compound  space group  case  lab value  theory  remark  result
rhombohedral ZrTeHBr  R3m  lattice fixed to that of ZrTeHI  -  HSE06+D3  -  computed bandgap 2.2 eV
trigonal ZnMg$_5$Te$_6$  P$\bar{3}$1m  +1% axial strain in the [0001] direction  -  HSE06 hybrid DFT  -  a-axis length 7.229 Å; unit-cell parameter c 6.857 Å; density 5.096 g/cm3; nearest-neighbor distance averaged over all atoms 2.941 Å; minimum first-shell coordination distance d$_{min}$ of Zn 2.924 Å; longest Zn bond length in the first coordination shell 2.924 Å
RbNa5P2  P3m1  -  -  r2SCAN meta-GGA  -  computed bandgap 0.4 eV
monoclinic WSeTe  Pm  -  -  rVV10  -  average volume per atom 24 A^3/atom
monoclinic Al$_2$Cd$_4$AsPN$_8$  Pm  -  -  r2SCAN meta-GGA  -  average bond length from P to its 4 closest atoms 1.672 Å; average bond length from As to its 4 closest atoms 1.800 Å
tetragonal Cu$_4$La  I4/mmm  -  -  r2SCAN+D4+SOC  doubtful: it includes the strain energy of another functional's geometry  E$_{form}$ 0.0 eV per atom
Fe6CoNi2Pd3  C2/m  -  -  PET-OMat-S (machine-learned potential)  -  B$_0$ 160 GPa
Pd4CuGaP  P4/mmm  -  -  HSE06 hybrid DFT  -  computed bandgap 0.0 eV
InS  Pnnm  -  band gap 1.9 eV (orthorhombic)  HSE06 hybrid DFT  -  computed bandgap 2.2 eV
orthorhombic Ir$_5$W$_3$  Amm2  lattice fixed to that of V$_3$Ir$_5$  -  r2SCAN meta-GGA  -  nearest-neighbor distance averaged over all atoms 2.661 Å; average W-site bond length (12 nearest neighbors) 2.689 Å
CdCN2  I-42d  on the lattice of ZnCN2  -  r2SCAN meta-GGA  -  nearest-neighbor distance averaged over all atoms 1.441 Å; average Cd-site bond length (4 nearest neighbors) 2.176 Å
10H-zinc monosulfide  -  -  volume 19.76 Å³/atom (10-layer polytype, diffraction)  r2SCAN+D3(BJ)-ATM  -  average volume per atom 19 A^3/atom
triclinic Hf$_2$Zn$_2$S$_5$O  P1  -  -  r2SCAN meta-GGA  -  average volume per atom 19 A^3/atom
rhombohedral VSTe  R$\bar{3}$m  -  -  r2SCAN+D3(BJ)  -  E$_{form}$ -0.8 eV per atom
rhombohedral PdSrF$_6$  R$\bar{3}$  -  -  N12  -  average volume per atom 17 A^3/atom
hexagonal Nb$_3$N  P$\bar{6}$m2  lattice fixed to that of Re$_3$N  -  optB88-vdW  -  computed bandgap 0.0 eV
C54 TiSi2  Fddd  +1% biaxial strain in the (010) plane  unstrained TiSi2 (Fddd): resistivity 15 μΩ cm (bulk)  r2SCAN meta-GGA  -  electron-phonon resistivity at 300 K 12 μΩ cm
Ga5PAs3Sb  R3m  -  -  PET-OMat-S (machine-learned potential)  -  average volume per atom 24 A^3/atom
tetragonal ordered In$_{0.5}$Al$_{0.5}$Sb  P$\bar{4}$m2  +1.6% biaxial strain in (001), no Poisson relaxation  -  HSE06 hybrid DFT  without LO-TO splitting  highest optical phonon frequency at Γ 315 1/cm
Zr2NbCo6Sn3  Immm  -  -  DFT (PBEsol)  -  lowest Γ-point phonon frequency excluding acoustic modes (imaginary reported as negative) 93.99 1/cm
trigonal Al$_2$In$_4$P$_3$Sb$_3$  P3m1  -  -  HISS  -  computed direct gap E$_g$,dir 0.557 eV
Na₂YScTe₄  P2/m  -  -  HSE06 hybrid DFT  -  highest phonon frequency at q = 0 for the cell used in the calculation 231.8 1/cm
tetragonal germanium disulphide (GeS$_2$)  I$\bar{4}$2d  -  volume 22.88 Å³/atom (diffraction)  HSE06 hybrid DFT  -  average volume per atom 25 A^3/atom
hexagonal Al$_2$Sc  P6/mmm  -  -  AM05  -  average volume per atom 18 A^3/atom
ZrTaC2  P-3m1  -  -  OFR2  -  density of states within about 0.4 eV of the Fermi energy 0.255 states/eV per atom
monoclinic ordered InAs$_{0.75}$P$_{0.25}$  Cm  -  -  PET-MAD-S 1.6 (machine-learned potential)  -  average volume per atom 28 A^3/atom
rhombohedral LuRb$_3$Br$_6$  R$\bar{3}$  -  -  DFT-LDA  -  E$_{form}$ -2.1 eV per atom
CaIrAu  Imma  -  -  PET-OMAD-S (machine-learned potential)  -  lowest Γ-point phonon frequency excluding acoustic modes (imaginary reported as negative) 59.90 1/cm
tetragonal Ir$_2$ZnTi  P4/mmm  -  -  DFT-LDA  -  average volume per atom 14 A^3/atom
monoclinic ReSeTe  Pm  -  -  DFT-LDA  -  density of states within about 0.2 eV of the Fermi energy 0.272 states/eV per atom
rhombohedral NiCoIn$_2$Sb$_2$  R3m  (10$\bar{1}$0)-plane biaxial strain: -1%  -  HSE06 hybrid DFT  -  density of states within about 0.2 eV of the Fermi energy 0.221 states/eV per atom; E$_{strain}$ 1.719 meV/atom; avg. in-plane stress (+ = tension) -1.446 GPa
V6SiAs  Pm-3  -  -  DFT (PBEsol)  -  average volume per atom 13 A^3/atom